Computed values

| Formula | Symmetry | System | Functional | Remark | Result | experimental value |
|---|---|---|---|---|---|---|
| tetragonal CoNbMo2O10 (cobalt niobium molybdenum oxide) | P4mm, tetragonal | - | DFT-PBE | doubtful | c-axis lattice parameter 4.169 angstrom; average distance from the Co site to its first coordination shell 1.727 angstrom | - |
| cubic Sr2TaTiO6 (strontium tantalum titanium oxide) | Fm-3m, cubic | - | DFT-PBE | doubtful: it includes the strain energy of another functional's geometry | ΔEf -3.02 eV atom⁻¹ | - |
| hcp Hf | P63/mmc | - | DFT-PBEsol | - | mean density of states in a window of roughly ±0.2 eV centred on EF 0.795 states/eV per atom | - |
| trigonal ordered Ga0.875Al0.125P | P3m1, trigonal | -3% (0001) biaxial strain, out-of-plane dimension fixed | DFT-PBE | - | calculated energy gap 1.30 eV | - |
| 3R-molybdenum disulfide | - | - | PBE+D3(BJ) | - | lattice parameter a 3.152 angstrom; c-axis lattice parameter 17.95 angstrom; D_calc 5.163 g/cm³; mean nearest-neighbour (NN) spacing 2.399 angstrom; minimum first-shell distance around S 2.399 angstrom; longest S–neighbour distance in the first coordination sphere 2.400 angstrom | a = 3.17, c = 18.38 Å (3-layer polytype), density 5.0098 g/cm³ (3R, single crystal) |
| trigonal RuCoPdSi6 (ruthenium cobalt palladium silicide) | P3m1, trigonal | - | optB86b-vdW | - | mean density of states in a window of roughly ±0.2 eV centred on EF 0.333 states/eV per atom | - |
| PtTe2 | - | sheet, +4% biaxial strain in its plane | revPBE | without LO-TO splitting | highest-frequency Γ mode without LO–TO splitting 163 cm-1 | - |
| SnSiGe2 | P3m1 | +3.6% uniaxial strain along [1-100] | DFT-PBE | - | lattice parameter a 4.274 angstrom; c-axis lattice parameter 13.66 angstrom; D_calc 4.596 g/cm³; mean nearest-neighbour (NN) spacing 2.512 angstrom; minimum first-shell distance around Ge 2.442 angstrom; longest Ge–neighbour distance in the first coordination sphere 2.686 angstrom | - |
| Ga3N2P | P3m1 | +2.4% biaxial strain in the (0001) plane | DFT (r2SCAN) | - | strain component in the direction normal to (0001) -1.049 % | - |
| trigonal Sn3S2Se | P-3m1, trigonal | with the lattice vectors of Pb3S2Se | DFT (LDA) | - | calculated energy gap 0.00 eV | - |
| aluminum nitride | - | - | DFT-PBE | - | volume 10.6 Å³/atom | volume 10.43 Å³/atom (diffraction) |
| orthorhombic AlGa2B3N6 | Amm2, orthorhombic | - | DFT (LDA) | - | calculated energy gap 2.48 eV | - |
| trigonal GaBN2 | P3m1, trigonal | - | PET-OMAD-S (machine-learned potential) | - | elastic constant C44 127.1 GPa; isotropic Poisson ratio (VRH) 0.274; empirical-model Hv 19.40 GPa; isotropic aggregate VP 8.866 km s⁻¹; polycrystalline transverse sound velocity 4.946 km s⁻¹; Debye temperature from elastic constants 800.8 K | - |
| monoclinic copper indium sulfide | C2/m, monoclinic | - | DFT-PBE | - | volume 18.3 Å³/atom | CuInS2 (I-42d): volume 21.04 Å³/atom (diffraction) |
| AlPS4 | P-42c | +3% biaxial strain in the (001) plane, other dimensions held | PET-MAD-S 1.6+D3(BJ) (machine-learned potential) | - | ΔE vs. the undeformed cell 9.959 meV/atom; mean in-plane normal stress in the tension-positive convention 2.098 GPa | - |
| rutile niobium dioxide | - | - | DFT-PBEsol | - | mean density of states in a window of roughly ±0.2 eV centred on EF 0.518 states/eV per atom | - |
| rhombohedral Al4NAsSb2 | R3m, rhombohedral | - | MACE-MPA-0 (machine-learned potential) | - | volume 22.8 Å³/atom | - |
| laurite (ruthenium disulfide) | - | - | PET-MAD-S 1.6 (machine-learned potential) | - | volume 15.0 Å³/atom | volume 14.72 Å³/atom (diffraction) |
| trigonal Hg2SnS3 (mercury tin sulfide) | P-3m1, trigonal | - | DFT (r2SCAN) | without LO-TO splitting | highest-frequency Γ mode without LO–TO splitting 205 cm-1 | - |
| orthorhombic gold dioxide | Cmcm, orthorhombic | - | DFT (LDA) | - | mean density of states in a window of roughly ±0.2 eV centred on EF 0.726 states/eV per atom | - |
| WMo2ReS8 | Cm | -4.5% uniaxial strain along [010] | PBE+D3(BJ) | - | volume 16.8 Å³/atom | - |
| CsCl-type SiRu | - | biaxially strained by +0.8% in the (001) plane | AM05+SOC | - | ΔE vs. the undeformed cell 2.870 meV/atom; mean in-plane normal stress in the tension-positive convention 4.783 GPa | - |
| tetragonal intermetallic Al2Rh | P4/mmm, tetragonal | - | DFT (LDA) | - | mean density of states in a window of roughly ±0.4 eV centred on EF 0.382 states/eV per atom | - |
| hexagonal AlHf6SiC4 | P-6m2, hexagonal | - | PET-MAD-S 1.6 (machine-learned potential) | - | K0 158 GPa | - |
| cubic silver sulfide | Pn-3m, cubic | - | DFT-PBEsol | - | calculated energy gap 1.65 eV | Ag2S (P21/c): band gap 1.0 eV (diffuse reflectance spectroscopy) |
| hexagonal VBC | P-6m2, hexagonal | - | DFT (LDA) | - | ΔEf -0.21 eV atom⁻¹ | - |
| PbSnSe2 | R-3m | - | r2SCAN+SOC | - | volume 28.2 Å³/atom | - |
| AlNb2C MAX phase | - | biaxially strained by +2% in the (11-20) plane | PET-OMat-S (machine-learned potential) | - | volume 15.2 Å³/atom | - |
| rhombohedral ordered GeSe0.5Te0.5 | R-3m, rhombohedral | - | GW (G0W0@PBE) | - | calculated min. direct gap 0.192 eV | - |
| TaCu | P4/mmm | - | revPBE | - | mean density of states in a window of roughly ±0.2 eV centred on EF 0.897 states/eV per atom; average vF 4.921 10⁵ m/s | - |
| Co4FePt3 | I4/mmm | +2% biaxial strain in the (001) plane | EAM (force field) | - | ΔE vs. the undeformed cell 2.338 meV/atom; mean in-plane normal stress in the tension-positive convention 1.336 GPa | - |
| bismuth sulfobromide | - | two-dimensional crystal | DFT-PBEsol | - | lattice parameter a 4.081 angstrom; lattice constant b 5.514 angstrom; mean nearest-neighbour (NN) spacing 2.823 angstrom; distance between the outermost atomic planes 6.472 angstrom; minimum first-shell distance around Bi 2.787 angstrom; longest Bi–neighbour distance in the first coordination sphere 2.893 angstrom | - |